First-principles data

Si3CSn2 (P3m1, no. 156), ε_biax = +4.5% in the (0001) plane by r²SCAN (remark: doubtful: the average over energy may be far from the value at the Fermi level itself, and can even change the other way) → average DOS within approximately ±0.2 eV of the Fermi level 0.079 states/eV per atom
ScTiO3 (Pm-3m, no. 221), under an applied pressure of 4 GPa by GGA-PBE → average DOS within approximately ±0.2 eV of the Fermi level 0.512 states/eV per atom
FePtNi6 (P4/mmm, no. 123), -4.5% biaxial strain parallel to (001), zero out-of-plane strain by GGA-PBEsol → average DOS within approximately ±0.2 eV of the Fermi level 1.202 states/eV per atom, spin polarization around the Fermi energy -53.55 %, maximum local spin moment 2.665 μB, strain-induced change in total energy 83.80 meV atom⁻¹, avg. in-plane stress (+ = tension) -29.91 GPa
Zr3CN2 (Immm), +1.2% shear strain between [001] and [010] by GGA-PBEsol → average DOS within approximately ±0.2 eV of the Fermi level 0.286 states/eV per atom, strain-induced change in total energy 0.821 meV atom⁻¹, shear stress σ_s 1.796 GPa
WMoN2 (Pmm2, no. 25), -0.75% axial strain in the [100] direction by r²SCAN → average DOS within approximately ±0.2 eV of the Fermi level 0.504 states/eV per atom, mean magnitude of the group velocity on the Fermi surface 5.598 10⁵ m/s, strain-induced change in total energy 1.040 meV atom⁻¹, tension-positive uniaxial stress -4.226 GPa
InGaSbBr (P3m1, no. 156) by DFT-LDA → average DOS within approximately ±0.2 eV of the Fermi level 0.258 states/eV per atom
NbWSe3Te (P3m1), +3% biaxial strain in the (0001) plane, other dimensions held by r2SCAN+rVV10 → average DOS within approximately ±0.2 eV of the Fermi level 0.511 states/eV per atom, strain-induced change in total energy 24.04 meV atom⁻¹, avg. in-plane stress (+ = tension) 5.380 GPa
CoPdF4 (Cmmm, no. 65) by GGA-PBE (remark: doubtful: the run may have ended in a false, metastable or unconverged electronic or spin state) → average DOS within approximately ±0.2 eV of the Fermi level 0.510 states/eV per atom, spin polarization around the Fermi energy -12.86 %, maximum local spin moment 2.517 μB
GaZn (P4/mmm, no. 123), in the AgZn lattice by DFT-LDA → average DOS within approximately ±0.2 eV of the Fermi level 0.318 states/eV per atom, mean magnitude of the group velocity on the Fermi surface 16.22 10⁵ m/s
SnZr2CGe2 (I-4m2, no. 119), ε_biax = -3% in the (001) plane by LAK → average DOS within approximately ±0.2 eV of the Fermi level 0.412 states/eV per atom, avg. in-plane stress (+ = tension) -2.366 GPa
CuCd2ZnO4 (P3m1, no. 156) by GGA-PBEsol → average DOS within approximately ±0.2 eV of the Fermi level 0.420 states/eV per atom, spin polarization around the Fermi energy -44.38 %, maximum local spin moment 0.326 μB
KLaRu2O6 (I-42m, no. 121), ε_biax = -0.75% in the (001) plane by r²SCAN → average DOS within approximately ±0.2 eV of the Fermi level 0.265 states/eV per atom, spin polarization around the Fermi energy -90.83 %, maximum local spin moment 1.401 μB, strain-induced change in total energy 1.640 meV atom⁻¹, avg. in-plane stress (+ = tension) -2.646 GPa
cobalt aluminide (Pm-3m, no. 221), in the IrAl lattice by GGA-PBEsol → average DOS within approximately ±0.2 eV of the Fermi level 0.600 states/eV per atom, mean magnitude of the group velocity on the Fermi surface 2.680 10⁵ m/s, G_VRH 65.82 GPa, Hill-averaged Young's modulus 156.1 GPa, elastic constant C11 142.6 GPa, elastic constant C12 53.02 GPa [lab value: unstrained CoAl (B2, Pm-3m): Young's modulus = 300 GPa (250 K)]
Ti2WCu3 (P3m1, no. 156), under an applied pressure of 15 GPa by GGA-PBEsol → average DOS within approximately ±0.2 eV of the Fermi level 0.929 states/eV per atom
ZrV4N5 (I4/mmm, no. 139) by r²SCAN → average DOS within approximately ±0.2 eV of the Fermi level 0.635 states/eV per atom
Ni3Fe (Pmmn), +3% biaxial strain in the (001) plane by r²SCAN → average DOS within approximately ±0.2 eV of the Fermi level 0.768 states/eV per atom, spin polarization around the Fermi energy -63.33 %, maximum local spin moment 3.157 μB [lab value: unstrained Ni3Fe (Pm-3m): ordered moment = 2.97 μB (for Fe, neutron diffraction)]
Fe2Pt3Ni3 (P4mm, no. 99), +2% strain along [001], no Poisson relaxation by AM05 → average DOS within approximately ±0.2 eV of the Fermi level 0.871 states/eV per atom, spin polarization around the Fermi energy -56.48 %, maximum local spin moment 3.025 μB
Sn2Pb2CGe3 (R3m, no. 160) by DFT-LDA → average DOS within approximately ±0.2 eV of the Fermi level 0.116 states/eV per atom
Pt2Si3 (P63/mmc), +1.6% biaxial strain in the (0001) plane by GGA-PBE → average DOS within approximately ±0.2 eV of the Fermi level 0.317 states/eV per atom, strain-induced change in total energy 7.951 meV atom⁻¹, avg. in-plane stress (+ = tension) 4.773 GPa
rhombohedral BiFeO3 (R3c), -1.6% uniaxial strain along [0001] by GGA-PBE (remark: not the ground state) → average DOS within approximately ±0.2 eV of the Fermi level 0.605 states/eV per atom, spin polarization around the Fermi energy -56.37 %, maximum local spin moment 2.994 μB [lab value: unstrained BiFeO3 (R3c): ordered moment = 3.8 μB (for Fe, approximate)]
ferrous chloride (R-3m, no. 166), ε_biax = +1.5% in the (0001) plane by rev-vdW-DF2 → average DOS within approximately ±0.2 eV of the Fermi level 0.873 states/eV per atom, mean magnitude of the group velocity on the Fermi surface 1.380 10⁵ m/s, spin polarization around the Fermi energy -100 %, maximum local spin moment 3.506 μB, strain-induced change in total energy 2.187 meV atom⁻¹, avg. in-plane stress (+ = tension) 1.260 GPa [lab value: unstrained FeCl2 (R-3m): ordered moment = 4.2 μB (for Fe, 4.2 K)]
ScHfIr4 (F-43m) by WC → average DOS within approximately ±0.2 eV of the Fermi level 0.694 states/eV per atom
PtReSe4 (P3m1, no. 156), under an applied pressure of 0.5 GPa by GGA-PBE → average DOS within approximately ±0.2 eV of the Fermi level 0.539 states/eV per atom, spin polarization around the Fermi energy 79.38 %, maximum local spin moment 0.805 μB
Hf2SiNb2N5 (Immm, no. 71) by LAK → average DOS within approximately ±0.2 eV of the Fermi level 0.341 states/eV per atom